At the HSE06 hybrid DFT level, Ag₄Cu₄Ti₂SeS₇ in Cm (middle pair) shows a cell length a of 24.88 Å, a b-axis lattice constant of 7.935 Å, a unit-cell edge length c of 7.945 Å and a minimum Se–Se separation of 5.615 Å. According to r2SCAN meta-GGA, Sn-site Tl (Tl(Sn)) (site 2 of 5) in Sn₅Ge₇ (tin germanide) in Cm (1 in 10) has a cell length a of 22.20 Å, a b-axis lattice constant of 4.250 Å, a unit-cell edge length c of 7.076 Å, an average distance from the dopant site to its 4 nearest neighbors of 2.720 Å and a relative change in mean atomic volume of 0.250 %. According to r2SCAN meta-GGA, Ag-site Co (Co(Ag)) in AgZn₂GaO₄ (silver zinc gallium oxide) in I4̄2m (1 in 4) has a cell length a of 4.763 Å, a unit-cell edge length c of 8.781 Å, an average distance from the dopant site to its 4 nearest neighbors of 2.042 Å and a relative change in mean atomic volume of -0.978 %. According to r2SCAN meta-GGA, AuAg intermetallic in Pmma has a cell length a of 4.825 Å, a b-axis lattice constant of 2.854 Å, a unit-cell edge length c of 5.060 Å, a D_calc of 14.53 g/cc, an average nearest-neighbor distance of 2.854 Å and a minimum nearest-neighbour distance of 2.854 Å. At the r2SCAN meta-GGA level, Cl substituting for Te (site 1 of 2) in Cd7S2Se3Te2 in Cm (1 in 6) shows a cell length a of 7.558 Å, a b-axis lattice constant of 4.362 Å, a unit-cell edge length c of 25.22 Å, an average distance from the dopant site to its 4 nearest neighbors of 2.820 Å and a relative change in mean atomic volume of 0.060 %. According to r2SCAN meta-GGA, Al substituting for Ge in Zr4AuGe in P4/mcc (1 in 4) has a cell length a of 6.732 Å, a unit-cell edge length c of 5.499 Å, an average distance from the dopant site to its 10 nearest neighbors of 2.847 Å and a relative change in mean atomic volume of 0.535 %. At the r2SCAN meta-GGA level, Pd-site Sn (Sn(Pd)) in Pd₂In₃ intermetallic in P3̄m1 (25% Sn) shows a cell length a of 4.501 Å, a unit-cell edge length c of 6.449 Å, an average distance from the dopant site to its 11 nearest neighbors of 3.432 Å and a relative change in mean atomic volume of 13.31 %. According to r2SCAN meta-GGA, Ga-site C (C(Ga)) (5-fold site) in Ga₂GeO₅ in Pnnm (1 in 8) has a cell length a of 8.020 Å, a b-axis lattice constant of 8.530 Å, a unit-cell edge length c of 5.848 Å and a relative change in mean atomic volume of 1.333 %. At the r²SCAN+D3(BJ) level, 8H-cadmium iodide in P3m1 shows a cell length a of 4.256 Å and a unit-cell edge length c of 27.70 Å. According to r²SCAN+rVV10, Pt-site Li (Li(Pt)) in sudovikovite (platinum diselenide) (1 in 9) has a cell length a of 3.748 Å, a unit-cell edge length c of 5.005 Å, an average distance from the dopant site to its 6 nearest neighbors of 2.608 Å and a relative change in mean atomic volume of -4.260 %. According to r2SCAN meta-GGA, Sb substituting for Si (next to 3 Co, 5 Hf and 1 Si) in Hf3CoSi3 in C2/m (16.7% Sb) has a cell length a of 9.759 Å, a b-axis lattice constant of 3.849 Å, a unit-cell edge length c of 13.06 Å, an average distance from the dopant site to its 9 nearest neighbors of 2.771 Å and a relative change in mean atomic volume of 4.662 %. At the r2SCAN meta-GGA level, Zr substituting for Ta in TiTa2Mo in Immm (1 in 18) shows a cell length a of 3.257 Å, a b-axis lattice constant of 4.637 Å, a unit-cell edge length c of 9.127 Å, an average distance from the dopant site to its 14 nearest neighbors of 3.040 Å and a relative change in mean atomic volume of 0.708 %. At the r²SCAN+D3(BJ) level, hafnium trisulfide in P2₁/m shows a cell length a of 5.098 Å, a b-axis lattice constant of 3.594 Å and a unit-cell edge length c of 8.976 Å. Measurements on it find a = 5.114, b = 3.608, c = 8.974 Å (monoclinic ZrSe3-type, powder XRD, on the paper's own axes). At the r2SCAN meta-GGA level, PtCoO2 in R-3m shows a cell length a of 2.823 Å and a unit-cell edge length c of 17.79 Å. In experiments on it, a = 2.823, c = 17.808 Å (delafossite, hexagonal setting, powder XRD). At the r2SCAN meta-GGA level, Hf-site Ti (Ti(Hf)) in CaHfIr intermetallic in P4/nmm (1 in 8) shows a cell length a of 4.472 Å, a unit-cell edge length c of 7.242 Å, an average distance from the dopant site to its 4 nearest neighbors of 2.565 Å and a relative change in mean atomic volume of -1.134 %. According to r²SCAN+rVV10, Bi-site Hg (Hg(Bi)) in GeBi₂Te₄ in R3̄m (7.14% Hg) has a cell length a of 4.330 Å, a unit-cell edge length c of 41.88 Å, an average distance from the dopant site to its 6 nearest neighbors of 3.420 Å and a relative change in mean atomic volume of -0.342 %. According to DFT (PBEsol), a slab model of the (101̄0) surface of Au₅Ag intermetallic (about 9 Å thick ({11-20} on the underlying hexagonal axes)) has a cell length a of 4.787 Å, a b-axis lattice constant of 4.954 Å, an average nearest-neighbor distance of 2.747 Å and a separation of the outermost nuclei along the surface normal of 6.905 Å. According to r2SCAN meta-GGA, SrMgPt₂Zn intermetallic in I4̄m2 has a cell length a of 4.199 Å and a unit-cell edge length c of 11.62 Å. At the r²SCAN+rVV10 level, Se-site Te (Te(Se)) (site 1 of 4) in GeBi₄Se₇ in P3̄m1 (1 in 21) shows a cell length a of 4.131 Å, a unit-cell edge length c of 22.90 Å, an average distance from the dopant site to its 6 nearest neighbors of 3.162 Å and a relative change in mean atomic volume of 1.003 %. At the r2SCAN meta-GGA level, MgInAl intermetallic in P4/nmm shows a cell length a of 3.094 Å, a unit-cell edge length c of 13.11 Å, a D_calc of 4.396 g/cc, an average nearest-neighbor distance of 2.973 Å and a minimum nearest-neighbour distance of 2.840 Å. At the r2SCAN meta-GGA level, BaTl2Cr2O8 in R-3m shows a cell length a of 5.759 Å and a unit-cell edge length c of 22.21 Å. According to r2SCAN meta-GGA, Co-site Mn (Mn(Co)) in Fe₂Co intermetallic in I4/mmm (1 in 9) has a cell length a of 2.839 Å, a unit-cell edge length c of 8.579 Å, an average distance from the dopant site to its 8 nearest neighbors of 2.482 Å and a relative change in mean atomic volume of -0.069 %. According to r2SCAN meta-GGA, In-site Mg (Mg(In)) (6-fold site) in In₂Ga₂S₃Te in Pm (1 in 8) has a cell length a of 4.948 Å, a b-axis lattice constant of 3.804 Å, a unit-cell edge length c of 10.49 Å, an average distance from the dopant site to its 6 nearest neighbors of 2.910 Å and a relative change in mean atomic volume of -1.979 %. According to r2SCAN meta-GGA, Ga substituting for Mg in Rb3MgH5 in I4/mcm (1 in 4) has a cell length a of 7.932 Å, a unit-cell edge length c of 12.22 Å, an average distance from the dopant site to its 4 nearest neighbors of 1.602 Å and a relative change in mean atomic volume of 0.538 %. According to r2SCAN meta-GGA, In-site Pb (Pb(In)) (site 6 of 6) in In₃P₂Sb in Cm (1 in 18) has a cell length a of 14.41 Å, a b-axis lattice constant of 4.344 Å, a unit-cell edge length c of 12.30 Å, an average distance from the dopant site to its 4 nearest neighbors of 2.817 Å and a relative change in mean atomic volume of 1.064 %. According to r2SCAN meta-GGA, GeSi7 in R3m has a cell length a of 3.868 Å and a unit-cell edge length c of 75.73 Å. According to r2SCAN meta-GGA, Na substituting for Mg (site 2 of 2) in MgBiO3 in R3 (1 in 8) has a cell length a of 5.568 Å, a unit-cell edge length c of 14.30 Å, an average distance from the dopant site to its 6 nearest neighbors of 2.289 Å and a relative change in mean atomic volume of 1.523 %. According to r2SCAN meta-GGA, Ag₂InBSe₄ in I4̄ has a cell length a of 5.929 Å and a unit-cell edge length c of 10.69 Å. At the r2SCAN meta-GGA level, In₆PAs₂Sb₃ in P3m1 shows a cell length a of 4.456 Å and a unit-cell edge length c of 21.86 Å. At the r2SCAN meta-GGA level, Ni-site Nb (Nb(Ni)) in L12 Ni₃Ge (1 in 24) shows a cell length a of 3.566 Å, an average distance from the dopant site to its 12 nearest neighbors of 2.589 Å and a relative change in mean atomic volume of 2.843 %. According to r2SCAN meta-GGA, Ag-site Hg (Hg(Ag)) in AgGa₃As₂Se₂ in P4̄m2 (1 in 4) has a cell length a of 4.032 Å, a unit-cell edge length c of 11.94 Å, an average distance from the dopant site to its 4 nearest neighbors of 2.706 Å and a relative change in mean atomic volume of 1.766 %. According to r2SCAN meta-GGA, HgBiAs in P3m1 has a cell length a of 4.139 Å, a unit-cell edge length c of 5.919 Å, a D_calc of 9.163 g/cc, an average nearest-neighbor distance of 2.926 Å and a minimum nearest-neighbour distance of 2.819 Å.